Simulation summary

tetragonal perovskite barium metatitanate / PBE / atomic volume: 13.5 Å3/atom; vs experimental value: volume 12.86 Å³/atom (diffraction)
caesium silver antimony bromide double perovskite in Fm-3m / LAK / atomic volume: 36.7 Å3/atom
Li5SbO5 in C2/m, +3% uniaxial strain along [001] / PBEsol / atomic volume: 9.9 Å3/atom; vs experimental value: unstrained Li5SbO5 (C2/m): volume 9.64 Å³/atom (diffraction)
cubic Fe3NiO in Pm-3m / PBEsol / atomic volume: 10.4 Å3/atom
WMoN2 in P3m1 / r2SCAN / atomic volume: 10.1 Å3/atom
trigonal Sc5InN6 in P-3m1 / r2SCAN / atomic volume: 11.6 Å3/atom
rhombohedral RbZn2BO3F2 in R32 / SevenNet-l3i5 (machine-learned potential) / atomic volume: 17.9 Å3/atom
rhombohedral Li7NbO6 in R3 / PET-OMAD-S (machine-learned potential) / atomic volume: 9.1 Å3/atom
orthorhombic Cs2Pb2Br5I in Cmmm / LDA / atomic volume: 39.7 Å3/atom
cubic CaSrTi2O6 in Fm-3m / MACE-MPA-0+D3(BJ) (machine-learned potential) / atomic volume: 11.8 Å3/atom
CrPdOSe in Pm, -0.8% uniaxial strain along [001] / LDA / atomic volume: 13.5 Å3/atom
tetragonal Pb2SeTe in P-4m2 / PBEsol / atomic volume: 42.6 Å3/atom
orthorhombic PtCoNiSi6 in Imm2 / PET-OMat-S (machine-learned potential) / atomic volume: 14.0 Å3/atom
PtCu4 in R-3m, +1.5% biaxial strain in the (0001) plane / r2SCAN / atomic volume: 12.8 Å3/atom
Ta3SbO10 in Pmm2 / PET-OMat-S (machine-learned potential) / atomic volume: 12.8 Å3/atom
tetragonal Pb5S4Se in I4/mmm / PBEsol / atomic volume: 26.2 Å3/atom
SnSi4C5 in R3m, +2.4% biaxial strain in the (10-10) plane / GFN1-xTB (tight binding) / atomic volume: 12.1 Å3/atom
orthorhombic In2GaAlSbAs3 in Pmm2 / PW91 / atomic volume: 28.0 Å3/atom
zinc-blende hafnium(IV) carbide / PW91 / atomic volume: 16.2 Å3/atom
orthorhombic ZnSnPAs in I2_12_12_1, +0.75% uniaxial strain along [001] / PBEsol / atomic volume: 23.6 Å3/atom
tetragonal Pb2SnTiO6 in P4mm / PET-OMAD-S (machine-learned potential) / atomic volume: 13.1 Å3/atom
w-boron nitride / RPBE / atomic volume: 6.0 Å3/atom; vs experimental value: BN (F-43m): volume 5.91 Å³/atom (diffraction)
Mo4SSe4Te3 in Pm / rVV10 / atomic volume: 23.0 Å3/atom
tetragonal baria in P4/nmm / MACE-MPA-0+D3(BJ) (machine-learned potential) / atomic volume: 21.8 Å3/atom
hexagonal HfV4C3 in P6_3/mmc, +1% uniaxial strain along [0001] / PBEsol / atomic volume: 11.0 Å3/atom
orthorhombic BaZrSi2O7 in Imma / PBEsol / atomic volume: 10.7 Å3/atom
orthorhombic ZrTa3Si4 in Pmm2 / PET-OMat-S (machine-learned potential) / atomic volume: 16.7 Å3/atom
monoclinic Ta5TiC6 in C2/m, -3% biaxial strain in the (001) plane / PBEsol / atomic volume: 10.4 Å3/atom
monoclinic InB5N3As3 in Cm / PBEsol / atomic volume: 12.1 Å3/atom
LaNiO3 in Pm-3m, at 2 GPa / CHGNet 0.3.0 (machine-learned potential) / atomic volume: 11.4 Å3/atom; vs experimental value: LaNiO3 (R-3c) at ambient pressure: volume 11.25 Å³/atom (diffraction)
orthorhombic TaNb3As2Bi2 in Pmm2, +3% uniaxial strain along [001] / MACE-MPA-0 (machine-learned potential) / atomic volume: 20.5 Å3/atom
tetragonal dicopper antimonide in P4/nmm / MACE-MPA-0 (machine-learned potential) / atomic volume: 16.5 Å3/atom; vs experimental value: volume 16.28 Å³/atom (diffraction)